Simulation summary

Cu4PtNi2Al (space group R-3m) by vdW-DF-cx => density of states within about 0.2 eV of the Fermi level 0.508 states/eV per atom
AuGaO2 (space group P3m1), in the AuAlO2 lattice by PBE+D3(BJ) => mean distance to the nearest neighbour 1.943 Å, mean distance from the Ga site to its 4 nearest neighbours 1.878 Å
HfRuN2 (space group P3m1) by GGA-PBEsol => mean Fermi velocity 2.683 10⁵ m/s
YInNi2O6 (space group R3) by GGA-PBEsol => formation energy -1.72 eV/atom
AlB3N4 (space group Pmm2) by LDA => calculated band gap 3.05 eV
V5MoN6 (space group P-6m2) by PET-OMat-S (machine-learned potential) => bulk modulus 351 GPa
ordered PdGe0.375Si0.625 (space group Cm) by PET-OMat-S (machine-learned potential) => bulk modulus 134 GPa
PdPtSi (space group P-62m) by PET-OMat-S (machine-learned potential) (remark: without LO-TO splitting) => highest zone-center phonon 386 cm-1
SnO (space group Cmce) by rev-vdW-DF2 => electron effective mass 0.30 m_e
LaMn4Al8 (space group I4/mmm), -0.75% (001) biaxial strain by GGA-PBEsol => lattice constant a 8.773 Å, lattice constant c 5.149 Å, density 4.814 g/cm³, mean distance to the nearest neighbour 2.620 Å, shortest distance from La to its first shell of neighbours 2.993 Å, longest distance from La to its first shell of neighbours 3.358 Å [lab value: unstrained LaMn4Al8 (ThMn12 type, I4/mmm): a = 9.02, c = 5.16 Å]
ZrTaW2Si8 (space group C222), uniaxial [100] strain of -3% by WC (remark: doubtful: it includes the strain energy of another functional's geometry) => energy relative to the unstrained cell 9.348 meV/atom
Hf4WSi5 (space group R-3m), P = 6 GPa by PW91 => volume 17.8 Å³/atom
PtS2, sheet by GGA-PBEsol => mean in-plane Young's modulus of the sheet 81.47 N/m
TiPdSi2 (space group P21/m), P = 3 GPa by GGA-PBE => density of states within about 0.2 eV of the Fermi level 0.324 states/eV per atom
ordered Ge0.1Si0.9 (space group I-4m2) by GFN1-xTB (tight binding) => calculated band gap 0.46 eV
ZnSbAsO (space group P4/nmm), P = 6 GPa by r²SCAN => calculated band gap 0.00 eV
GdPd4B4 (space group P42/nmc) by PBE+U => volume 12.5 Å³/atom
CuPt-ordered Ga0.5Al0.5As (space group R3m), uniaxial [0001] strain of -0.75% by GGA-PBEsol (remark: without LO-TO splitting) => highest zone-center phonon 362 cm-1
ordered W0.75Mo0.25O3 (space group I4mm), uniaxial [110] strain of +2% by LDA (remark: doubtful) => energy relative to the unstrained cell 3.520 meV/atom
CrZrCN (space group R3m), on the lattice of CrTiCN by r²SCAN => magnetic moment 0.59 μB/atom
ordered Sn0.5Ge0.5O2 (space group Cmmm), sheared by +5.4% between the [001] and [010] axes by GGA-PBEsol (remark: without LO-TO splitting) => highest zone-center phonon 775 cm-1
TaNb2CN2 (space group P-6m2), +1.5% (0001) biaxial strain by GGA-PBEsol => volume 11.1 Å³/atom
CaF2-type CoSi2, -0.75% (110) biaxial strain by GFN1-xTB (tight binding) => volume 13.6 Å³/atom [lab value: unstrained CoSi2 (Fm-3m): volume = 12.87 Å³/atom (diffraction)]
ordered Mg0.25Cd0.25Zn0.5O (space group P3m1), uniaxial [1-100] strain of -1% by GGA-PBEsol => hole mass (harmonic mean over directions) 0.490 m_e, energy relative to the unstrained cell 0.445 meV/atom, uniaxial stress, positive in tension -0.975 GPa
Ni5AgSn2 (space group Amm2) by PET-OMat-S (machine-learned potential) => bulk modulus 147 GPa
cubic GeSe by GGA-PBEsol => bulk modulus 67 GPa [lab value: GeSe (Pnma): bulk modulus = 37.9 GPa]
Sr2FeCuO6 (space group Fm-3m), uniaxial [111] strain of -1.2% by GGA-PBEsol => magnetic moment 0.35 μB/atom
rock salt VO (space group Fm-3m) by r²SCAN (remark: not the ground state; doubtful) => density of states within about 0.2 eV of the Fermi level 1.207 states/eV per atom, mean Fermi velocity 4.121 10⁵ m/s
NbWS3Se (space group P3m1), under biaxial strain of +2% in the (0001) plane, other dimensions fixed by PBE+D3(BJ) => density of states within about 0.2 eV of the Fermi level 0.463 states/eV per atom, energy relative to the unstrained cell 10.77 meV/atom, mean in-plane stress, positive in tension 4.769 GPa
WNbSe4, sheet by GGA-PBEsol => work function 5.52 eV
damiaoite (PtIn2) by LDA => volume 20.9 Å³/atom [lab value: volume = 21.37 Å³/atom (diffraction)]
TiZr2S6, two-dimensional crystal by HSE03 => electron affinity 5.36 eV